Computed values

crystal & space group & system & functional & remark & result & measured \\
\hline
Pt$_5$Si$_4$ (231) & No. 87 & - & DFT (r2SCAN) & - & surface energy 1.37 J/m² & - \\
TiMnFeCo (100) & No. 216 & - & DFT (r2SCAN) & - & surface energy 2.16 J/m² & - \\
hexagonal Co$_4$PrB & P6/mmm & - & DFT (r2SCAN) & - & ρ 8.26 g/cc & - \\
Ag$_2$Cu$_2$MgCdSi$_2$Te$_8$ & No. 1 & - & DD-r2SCANH with spin-orbit coupling & - & calculated electronic band gap 1.61 eV & - \\
ordered GeTe$_{0.25}$Se$_{0.75}$ & No. 186 & - & hybrid DFT (HSE06) & - & calculated smallest direct gap 0.28 eV; calculated SOC-corrected band gap 0.23 eV & - \\
KMg$_2$Al$_2$SbTe$_4$ & No. 5 & - & hybrid DFT (HSE06) & - & calculated smallest direct gap 2.62 eV; calculated SOC-corrected band gap 2.42 eV & - \\
BaSn$_2$Bi (10$\bar{1}$7) & No. 166 & - & r2SCAN+rVV10 & - & electron work function 3.37 eV & - \\
AgNb$_2$O$_6$ & No. 23 & - & DFT (r2SCAN) & - & heat of formation -2.25 eV/atom & - \\
Na$_2$LuBiTe$_4$ (101) & No. 10 & - & r2SCAN+rVV10 & - & surface energy 0.51 J/m² & - \\
SrCa$_2$O$_3$ & No. 164 & - & hybrid DFT (HSE06) & - & calculated electronic band gap 4.90 eV & - \\
LiCa$_9$PbCuNi$_4$Si$_8$O$_{32}$ & No. 1 & - & DFT (r2SCAN) & - & maximum magnetic moment on an individual atom 1.66 μB; J$_s$ 0.00 T; energy change from FM to the most stable non-FM ordering -1 meV per magnetic atom & - \\
BaH$_2$S$_4$ & No. 4 & - & rev-vdW-DF2 & - & heat of formation -0.71 eV/atom & - \\
zinc silicon nitride (ZnSiN$_2$) & No. 112 & (102) surface plane & DFT (r2SCAN) & may be polar & surface energy 2.48 J/m² & - \\
Cu(NO3)2 & Cmc21 & - & r2SCAN+U & - & average volume per atom 13.4 Å³ per atom & Cu(NO3)2 (Pmn21): volume = 12.92 Å³/atom (diffraction) \\
Na3SbO & C2/m & - & hybrid DFT (HSE06) & - & calculated electronic band gap 1.49 eV & - \\
NiSbF$_5$ & No. 15 & - & r2SCAN+U & - & average volume per atom 14.3 Å³ per atom & - \\
lithium hexafluoroniobate (LiNbF$_6$) & No. 148 & - & r2SCAN+rVV10 & - & magnetization M 0.00 μB per atom & - \\
Ni$_5$Pt$_3$O$_{12}$ & No. 161 & - & r2SCAN+U & - & ρ 8.73 g/cc; decomposition energy ΔE$_d$ (compound minus competing phases) 29 meV/atom; density of states at the Fermi level 0.28 per eV per atom & - \\
Hg$_2$CdZnTe$_4$ & No. 121 & - & the study of doping limits (r2SCAN+rVV10, against HSE06's band edges) & - & Fermi-level limit for hole doping, measured upward from the top of the valence band -0.34 eV; n-type pinning energy below the CBM -0.14 eV & - \\
Mg$_2$ZnTe$_3$O$_{12}$ & No. 13 & - & hybrid DFT (HSE06) & - & average volume per atom 11.1 Å³ per atom & - \\
BiAlO$_3$ & No. 148 & - & vdW-DF3-opt2 & - & magnetization M 0.00 μB per atom & - \\
Ba$_5$(BO$_3$)$_3$Br & No. 4 & - & r2SCAN+rVV10 & - & magnetization M 0.00 μB per atom & - \\
MgCdZnS3 & Cc & - & r2SCAN+rVV10 & - & magnetization M 0.00 μB per atom & - \\
Zr$_2$MoO$_6$ & No. 2 & without spin polarization & DFT (r2SCAN) & - & calculated electronic band gap 0.00 eV & - \\
Pt$_3$Sn & No. 194 & - & DFT (r2SCAN) & - & incompressibility 217 GPa & - \\
ScNi$_4$As$_2$ (301) & No. 136 & without spin polarization & DFT (r2SCAN) & - & electron work function 4.32 eV & - \\
ZrTe$_3$O$_8$ & No. 206 & - & HSEsol & - & heat of formation -1.70 eV/atom & - \\
tungstia (WO$_3$) & No. 33 & (100) surface plane, on: cation & r2SCAN+U & - & energy change upon H$_2$O adsorption on a metal or metalloid ion -0.97 eV; energy change upon NH$_3$ adsorption on a metal or metalloid ion -1.32 eV; E$_{ads}$(H$_2$O) − E$_{ads}$(NH$_3$) on a metal or metalloid ion 0.35 eV & - \\
Sc3Mo8N16 & R-3m & - & DFT (r2SCAN) & - & ρ 6.84 g/cc; decomposition energy ΔE$_d$ (compound minus competing phases) 48 meV/atom; E$_{coh}$ per atom 5.84 eV/atom; density of states at the Fermi level 0.34 per eV per atom & - \\
BaMg3Ga2Ge2O10ClF & P21 & - & DFT (r2SCAN) & - & magnetization M 0.00 μB per atom & - \\
orthorhombic perovskite erbium orthoaluminate & - & H interstitial defect & derived from HSE06, and from the study of a defect (r2SCAN, against HSE06's band edges) & 4f levels left out & E$_{form}$(H⁺) at the H donor level 3.51 eV & - \\
Zr$_3$Al$_2$Si & No. 63 & - & DFT (r2SCAN) & - & calculated electronic band gap 0.00 eV & - \\